DFT results

1. Sn₂InMgSe₅ (Cmc2₁, no. 36): r2SCAN+rVV10 volume per atom 26.5 Å^3/atom
2. Ta₃MnTe₈ (R3m, no. 160): r2SCAN+rVV10 volume per atom 27.2 Å^3/atom
3. AuLa₂Si (Amm2, no. 38): DFT-r2SCAN volume per atom 27.3 Å^3/atom
4. Al₆Rh₅ (Immm, no. 71): DFT-r2SCAN volume per atom 14.1 Å^3/atom
5. PuLi₂RbCl₆ (R3̄, no. 148): r2SCAN+U volume per atom 30.4 Å^3/atom
6. Pt₄Ni₃Ti (I4/mmm, no. 139): DFT-r2SCAN volume per atom 13.6 Å^3/atom
7. Rb2AgSnBr5 (Cmc21): r2SCAN+rVV10 volume per atom 32.9 Å^3/atom
8. C₂H₄N₄O₃S (P2₁/c, no. 14): r2SCAN+rVV10 volume per atom 10.2 Å^3/atom [expt.: volume 10.69 Å³/atom (120 K, diffraction)]